Calculated properties

| Compound | Symmetry | Case | Method | Result | experimental value |
|---|---|---|---|---|---|
| Hf2Ti2CN | Cmmm | - | PBEsol | softest optical mode frequency at q = 0 (negative if unstable) 74.09 1/cm; λep 0.336; conduction-electron mean free path at 300 K 5.753 nm | - |
| Zr3SnH | Pm-3m | - | MACE-MPA-0 (machine-learned potential) | softest optical mode frequency at q = 0 (negative if unstable) 149.6 1/cm | - |
| CN | Pnnm | -1% uniaxial strain along [010] | MACE-MPA-0+D3(BJ) (machine-learned potential) | softest optical mode frequency at q = 0 (negative if unstable) 282.5 1/cm | - |
| YWN3 | R3c | under 5 GPa pressure | PBEsol | softest optical mode frequency at q = 0 (negative if unstable) 112.2 1/cm; direction-averaged optical dielectric constant 13.67; static refractive index n(0) averaged over directions 3.698 | - |
| Co3Rh | Pm-3m | using the Ir3Rh cell parameters | r2SCAN | softest optical mode frequency at q = 0 (negative if unstable) 120.9 1/cm | - |
| HfTi2S6 | P-31m | - | rVV10 | softest optical mode frequency at q = 0 (negative if unstable) 41.81 1/cm | - |
| KHCl2 | I4/mcm | using the KHBr2 cell parameters | r2SCAN+D3(BJ) | softest optical mode frequency at q = 0 (negative if unstable) 48.03 1/cm; direction-averaged optical dielectric constant 2.292; static refractive index n(0) averaged over directions 1.514; linear birefringence (e-ray index minus o-ray index) -0.116 | - |
| SrAgBi | P63mc | using the CaAgBi cell parameters | PET-OMat-S (machine-learned potential) | softest optical mode frequency at q = 0 (negative if unstable) 59.84 1/cm | - |
| CsRbTeF6 | P3 | - | r2SCAN | softest optical mode frequency at q = 0 (negative if unstable) 42.98 1/cm | - |
| BaInAlGe2 | P3m1 | - | PET-OMAD-S (machine-learned potential) | softest optical mode frequency at q = 0 (negative if unstable) 54.05 1/cm | - |
| YCuOSe | P4/nmm | under 5 GPa pressure | WC | softest optical mode frequency at q = 0 (negative if unstable) 84.39 1/cm | - |
| YSbO3 | R3m | - | PBEsol | softest optical mode frequency at q = 0 (negative if unstable) 131.2 1/cm; direction-averaged optical dielectric constant 4.055; static refractive index n(0) averaged over directions 2.014; linear birefringence (e-ray index minus o-ray index) -0.080 | - |
| RhSn2 | Fm-3m | - | PET-MAD-S 1.6 (machine-learned potential) | softest optical mode frequency at q = 0 (negative if unstable) 145.2 1/cm | - |
| Pb3O4 | Pbam | - | PBEsol | softest optical mode frequency at q = 0 (negative if unstable) 30.11 1/cm | - |
| AlHfZn | I4mm | - | HSE06 | softest optical mode frequency at q = 0 (negative if unstable) 125.1 1/cm | - |
| AgCd2AlTe4 | I-42m | +3% (001) biaxial strain, out-of-plane dimension fixed | PET-OMAD-S (machine-learned potential) | softest optical mode frequency at q = 0 (negative if unstable) 40.33 1/cm | - |
| MnFe2Pt | R-3m | using the MnFe2Ni cell parameters | MACE-MPA-0 (machine-learned potential) | softest optical mode frequency at q = 0 (negative if unstable) 84.95 1/cm | - |
| defect chalcopyrite CdIn2Te4 | I-4 | at 2 GPa | PBEsol | softest optical mode frequency at q = 0 (negative if unstable) 43.57 1/cm; Tr(κL)/3 at 300 K 2.060 W/m-K; 300 K lattice thermal conductivity (LTC) transverse to the c axis 2.100 W/m-K; c-axis component of the lattice thermal conductivity tensor at 300 K 1.978 W/m-K; isotopically pure lattice thermal conductivity κ_pure at 300 K, averaged over x, y and z 2.083 W/m-K | CdIn2Te4 (I-4) at ambient pressure: thermal conductivity = 1.2 W/(m K) (300 K) |
| LaMnNbO6 | P312 | - | PET-OMat-S (machine-learned potential) | softest optical mode frequency at q = 0 (negative if unstable) 69.27 1/cm | - |
| ordered PbGe0.5Sn0.5 | P3m1 | (0001) biaxial strain, ε = -0.8% | r2SCAN | softest optical mode frequency at q = 0 (negative if unstable) 20.07 1/cm | - |
| Na2HgSiS4 | I-42m | - | HISS | softest optical mode frequency at q = 0 (negative if unstable) 52.67 1/cm | - |
| TiPt4Al | Cmmm | - | HSE06 | softest optical mode frequency at q = 0 (negative if unstable) 63.90 1/cm | - |
| BaZrSi2O7 | C2 | - | r2SCAN | softest optical mode frequency at q = 0 (negative if unstable) 37.72 1/cm; direction-averaged optical dielectric constant 3.307; static refractive index n(0) averaged over directions 1.819 | - |
| CaCdSi | P63/mmc | - | LDA | softest optical mode frequency at q = 0 (negative if unstable) -122.0 1/cm | - |